Computed values

We ran PBEsol+D3(BJ)+U on tetragonal Cu₂SrSiS₄ (space group I4̄2m) and found that its calculated E_gap is 1.67 eV. As measured, Cu2SrSiS4 (P3121) has a band gap of 3.04 eV (powder, 295 K, diffuse reflectance). We ran HSE06 on tetragonal Al₂Pt₅La (space group I4/mmm) and found that its cell volume per atom is 16.5 Å3/atom. When Sr8RuRh3 (space group Pm-3m) is calculated with HSE06 (remark: without LO-TO splitting), the highest phonon wavenumber at q = 0 (without LO–TO splitting) is 149 cm⁻¹. When YTiAl (space group P4/nmm) (on the lattice of YHfAl) is calculated with r2SCAN, the density of states N(E) averaged over approximately E_F ± 0.2 eV is 1.175 states/eV per atom, the orientationally averaged unscreened plasma frequency is 2.424 eV, the in-plane Drude plasma frequency is 2.556 eV, the unscreened plasma frequency along c is 2.138 eV, the direction-averaged resistivity scaling figure of merit (ρ_0λ) is 21.21 10⁻¹⁶ Ω m² and the basal-plane ρλ is 19.96 10⁻¹⁶ Ω m². When tetragonal V₈SeS₃ (space group I4mm) is calculated with HSE06+D3(BJ), the density of states N(E) averaged over approximately E_F ± 0.4 eV is 0.393 states/eV per atom and the alloy formation enthalpy from the P4/nmm parent compounds V₂S and V₂Se is 4.789 meV atom⁻¹. When tetragonal GaAlPd₂ (space group P4/mmm) is calculated with RPA@r²SCAN, the alloy formation enthalpy from the Pm3̄m parent compounds PdAl and PdGa is -1.694 meV atom⁻¹. When monoclinic Cd₆S₄TeSe (space group Cm) is calculated with PET-OMAD-S (machine-learned potential), the cell volume per atom is 26.7 Å3/atom. When tetragonal ZnLiZrHf (space group P4mm) is calculated with PET-OMat-S (machine-learned potential), the lowest ω_opt(Γ) (< 0 if imaginary) is 98.14 cm⁻¹. We ran r²SCAN+SOC on tetragonal MgTl₂GeS₄ (space group I4̄2m) and found that its cell volume per atom is 24.5 Å3/atom. When ScIrRh6 (space group Fm-3m) is calculated with PBEsol, the cell volume per atom is 13.9 Å3/atom. When Ga3Al2PSb4 (space group R3m) is calculated with r2SCAN, the cell volume per atom is 27.4 Å3/atom. We ran r2SCAN on Ga2AlAsSb2 (space group I-4m2) (-2% uniaxial strain along [110]) and found that its density of states N(E) averaged over approximately E_F ± 0.2 eV is 0.355 states/eV per atom. When orthorhombic sodium aluminium hydride (NaAlH₄) (space group Cmcm) is calculated with r2SCAN, the average high-frequency dielectric constant is 2.676 and the orientationally averaged refractive index in the long-wavelength limit is 1.636. When tetragonal Cu₅YTe (space group P4/mmm) (same cell size and shape as YPd₅Te) is calculated with r2SCAN, the average nearest-neighbor distance is 2.761 Å and the average distance from the Cu site to the atoms in its nearest-neighbour shell is 2.864 Å. When tetragonal RhNiBaP₂ (space group I4̄m2) is calculated with PBEsol, the C33 is 118.7 GPa, the C44 is 40.79 GPa, the Poisson's ratio ν_H in the Hill approximation is 0.352, the polycrystalline longitudinal sound velocity is 4.341 km s⁻¹, the transverse acoustic velocity v_T in polycrystalline form is 2.077 km s⁻¹ and the elastic Debye temperature θ_D is 262.9 K. When NaAgGa2S4 (space group I-4) is calculated with PBEsol+D3 (remark: without LO-TO splitting), the highest phonon wavenumber at q = 0 (without LO–TO splitting) is 382 cm⁻¹. When monoclinic HfAlScMgN₄ (space group P2/m) is calculated with rVV10 (remark: doubtful: it includes the strain energy of another functional's geometry), the ΔE_f is -1.48 eV per atom. We ran PET-MAD-S 1.6 (machine-learned potential) on LiZrCu4 (space group F-43m) (+3% shear strain between [110] and [001]) (remark: without LO-TO splitting) and found that its highest phonon wavenumber at q = 0 (without LO–TO splitting) is 371 cm⁻¹. We ran MACE-MPA-0 (machine-learned potential) on orthorhombic BiIn₂SbS₆ (space group Pmn2₁) (under biaxial strain of -0.75% in the (100) plane) (remark: without LO-TO splitting) and found that its highest phonon wavenumber at q = 0 (without LO–TO splitting) is 328 cm⁻¹. When tetragonal Ca₂RbCsP₂ (space group P4mm) is calculated with r2SCAN, the ΔE_f is -0.97 eV per atom. When SnZrI5Cl (space group P1) is calculated with PET-OMAD-S (machine-learned potential), the transverse acoustic velocity v_T in polycrystalline form is 1.324 km s⁻¹ and the elastic Debye temperature θ_D is 130.7 K. We ran PBEsol on tetragonal Al₃CuNiRh (space group P4mm) and found that its lowest ω_opt(Γ) (< 0 if imaginary) is 121.9 cm⁻¹. We ran r2SCAN on Ti2NbPt (space group Fm-3m) and found that its bulk resistivity at room temperature is 37.8 μΩ-cm. When rhombohedral bismuth antimonide (BiSb) (space group R3m) is calculated with r²SCAN-L, the cell volume per atom is 34.8 Å3/atom. We ran rVV10 on orthorhombic silicon(IV) sulfide and found that its cell volume per atom is 24.4 Å3/atom. Measurements on SiS2 (Ibam) find a volume of 24.96 Å³/atom (diffraction). When Hf3InN (space group Pm-3m) is calculated with r²SCAN+rVV10, the cell volume per atom is 17.5 Å3/atom. When hexagonal NbTi₂Si₃ (space group P6̄m2) is calculated with MACE-MPA-0 (machine-learned potential), the shear modulus (VRH average) is 29.20 GPa, the VRH-averaged elastic modulus E is 81.12 GPa, the C11 is 122.1 GPa, the C12 is 113.1 GPa, the C13 is 106.2 GPa and the C33 is 241.8 GPa. When Nb2GaAl3 (space group R-3m) is calculated with PBEsol, the cell volume per atom is 15.4 Å3/atom. When tetragonal SnBaN₂ (space group I4̄2d) is calculated with PBEsol, the effective mass of electrons is 0.28 m_e. We ran TM on cubic indium digermanate and found that its calculated E_gap is 1.43 eV. In the lab, In2Ge2O7 (C2/m) shows a band gap of 4.43 eV. When wolframite-type magnesium tungsten oxide (space group P2/c) (under biaxial strain of +0.8% in the (001) plane) is calculated with HSE06, the calculated E_gap is 4.84 eV. Experimentally, unstrained MgWO4 (wolframite, monoclinic, P2/c) has a band gap of 4.06 eV. When MgLaNi2Bi2 (space group P-3m1) is calculated with LDA, the ΔE_f is -0.41 eV per atom.